Formula	Space group	System	Functional	Remark	Result	measured
rhombohedral manganous sulfide	R-3m	-1.2% isotropic strain within the (0001) plane	PBEsol	-	strain perpendicular to the (0001) plane 1.145 %	-
orthorhombic Co5Ga3GeSi	Cmcm	-	PBE	-	net spin moment 0.09 μB/atom	-
rhombohedral Y3AlO6	R3	uniaxially strained by -2.4% along [11-20]	PET-MAD-S 1.6 (machine-learned potential)	-	cell volume per atom 12.6 Å³ per atom	-
tetragonal ZrPCl	P-4m2	0.5 GPa	PBEsol	-	cell volume per atom 20.7 Å³ per atom	-
orthorhombic indium orthophosphate	Pnma	-	PBE0@PBE	-	computed minimum vertical band gap 5.802 eV	-
ReVS4	P-3m1	-	PBE+D3(BJ)	-	density 6.164 g/cm³; average nearest-neighbor distance 2.362 Å; unit-cell edge length a 3.135 Å; unit-cell parameter c 23.13 Å; mean bond length between the Re site and its 6 nearest neighbours 2.395 Å	-
tetragonal ordered Ga0.5Al0.5P	P-4m2	-	r2SCAN	without LO-TO splitting	highest-frequency Γ mode without LO–TO splitting 438 cm⁻¹	-
cubic copper	Fm-3m	-	LDA	-	DOS near EF (about ±0.2 eV) 0.288 states/eV per atom; Fermi-surface average of vF 11.11 10⁵ m/s; arithmetic mean of the Voigt and Reuss shear moduli 65.54 GPa; aggregate Young's modulus Y (VRH) 176.7 GPa; c11 238.9 GPa; c12 171.6 GPa	shear modulus 48.3 GPa (293 K, isotropic aggregate), Young's modulus 123 GPa (approximate value), C11 168 GPa (fcc, single crystal, 298 K), C12 123 GPa (fcc, single crystal, 298 K)
trigonal AlBN2	P3m1	-3.6% isotropic strain within the (0001) plane	PBEsol	-	cell volume per atom 7.7 Å³ per atom	-
MgZnS2	Cm	+1.2% biaxial strain in the (001) plane	HSE06@PBE	-	computed minimum vertical band gap 3.792 eV	-
orthorhombic ordered InSe0.5S0.5	Pmn2_1	-	HSE06@PBE	-	computed minimum vertical band gap 2.158 eV	-
trigonal zirconium(IV) selenide	P-3m1	2 GPa	LDA	-	computed energy band gap 0.00 eV	ZrSe2 (1T, P-3m1) at ambient pressure: band gap 1.2 eV